Computed values

When PtNiCo$_{2}$N [P4/mmm, tetragonal] is calculated with GGA-PBE, the theoretical density is 11.62 g/cc, the formation energy ΔE$_{cp}$ relative to the most competing phases is 82 meV/atom, the cohesive energy per atom is 5.11 eV atom⁻¹ and the electronic density of states at the Fermi level N(E$_{F}$) is 1.15 per eV per atom. When FeCa$_{2}$N$_{2}$ [Ibam, orthorhombic] is calculated with r²SCAN, the net magnetic moment μ is 0.0 μ_B/atom. We ran PBEsol+DMFT at 600 K with a fixed double counting on MnLaGe [P4/nmm, tetragonal] (double counting: fixed, kelvin: 600) and found that its smaller of the magnetic-ion shares of the valence and conduction band edge states in DMFT, taken as 0 when no gap exists or a wide band sets it is 0.0 %. We ran r²SCAN on Pb$_{4}$Pd$_{3}$Na$_{5}$ [P-62m, hexagonal] and found that its theoretical density is 7.06 g/cc, its formation energy ΔE$_{cp}$ relative to the most competing phases is -11 meV/atom and its electronic density of states at the Fermi level N(E$_{F}$) is 0.40 per eV per atom. When Os$_{4}$Hf$_{9}$Si [P6$_{3}$/mmc, hexagonal] is calculated with r²SCAN, the average volume per atom is 19 Å^3/atom. When LaMoN3 [R3c] is calculated with HSE06, the calculated VBM–CBM gap is 2.0 eV. When BrI₂Pd [C2] is calculated with r²SCAN+rVV10, the average volume per atom is 31 Å^3/atom. We ran GGA-PBE on RuLu$_{2}$C$_{2}$ [Pnma, orthorhombic] and found that its average volume per atom is 15 Å^3/atom. We ran r²SCAN+U on Cs2Mn3Br8 [P-3m1] and found that its average volume per atom is 41 Å^3/atom. When Li3Co2(PO4)(P2O7) [P1] is calculated with r²SCAN+U, the average volume per atom is 12 Å^3/atom. We ran HSE06 on Na2CdSe2 [Iba2] and found that its net magnetic moment μ is 0.0 μ_B/atom. We ran r²SCAN on YbLa$_{2}$Sb$_{4}$ [P-4m2, tetragonal] and found that its E$_{form}$ is -1.1 eV atom⁻¹. In the lab, AlVCo2 (Fm-3m) shows a saturation moment per atom of 0.4875 μB. We ran r²SCAN+rVV10 on AlVCo$_{2}$ [Fm-3m, cubic] and found that its net magnetic moment μ is 0.5 μ_B/atom. When β-Se$_{2}$Br$_{2}$ is calculated with HSE06, the calculated VBM–CBM gap is 2.6 eV. We ran r²SCAN on SnSrBaO$_{4}$ [C2/m, monoclinic] and found that its average volume per atom is 16 Å^3/atom. We ran r²SCAN on VCr3 [Fm-3m] and found that its G is 85 GPa and its Young's modulus is 205 GPa.